| formula | symmetry | system | functional | remark | ionization potential [eV] | measured |
|---|---|---|---|---|---|---|
| ZnSO4 | I-4 | (100) surface, 10.0 Å film | HSE06@PBE | - | 9.7 | - |
| wurtzite zinc oxide | - | (10$\bar{1}$0) surface, 5.6 Å thick layer | LDA | - | 6.3 | ionisation energy 7.82 eV ((10-10) face) |
| ordered InSe$_{0.5}$S$_{0.5}$ | R3m | isolated sheet, 1L | TPSS | doubtful | 6.4 | - |
| Ge8Te5Se3 | - | sheet | revPBE | - | 4.2 | - |
| anhydrite (calcium sulfate) | Cmcm | (100) surface, 3.5 Å thick layer | LDA | - | 7.4 | - |
| AgInGe$_2$O$_6$ | R$\bar{3}$ | (11$\bar{2}$0) surface, 5.2 Å thick layer | HSE06@PBE | - | 7.0 | - |
| brookite titanium dioxide | - | (010) surface, 13.9 Å thick layer | r2SCAN | - | 8.1 | TiO2 (anatase, I41/amd): ionisation energy 7.3 eV (valence band maximum relative to vacuum) |
| ordered Li$_2$Si$_{0.5}$Ge$_{0.5}$O$_3$ | Cm | (010) surface, 14.2 Å thick layer | HSE06@PBE | - | 7.4 | - |
| InAl$_2$As$_3$ | I$\bar{4}$m2 | (100) surface, 4.1 Å thick layer | LDA | - | 5.5 | - |
| LiBiSeTe | Pmn21 | (100) surface, 4.4 Å film | PBEsol | - | 4.9 | - |
| SnSi$_2$O$_6$ | C2/c | (001) surface, 5.1 Å thick layer | PBE | - | 6.9 | - |
| scheelite-type hafnium germanate | - | (001) surface, 7.9 Å thick layer | revPBE | - | 7.3 | - |
| Ga$_3$SbAs$_2$ | P3m1 | (11$\bar{2}$0) surface, 4.2 Å thick layer | PBE+D3(BJ) | - | 5.0 | - |
| thortveitite-type indium germanate | C2/m | (110) surface, 5.3 Å thick layer | PBE | - | 7.4 | - |
| tin (Sn) | P6$_3$/mmc | (0001) surface, H-terminated 7.7 Å slab | RPBE | - | 4.5 | - |
| In2Te5 | Cmc21 | sheet, 1 layer | PBEsol | - | 5.0 | - |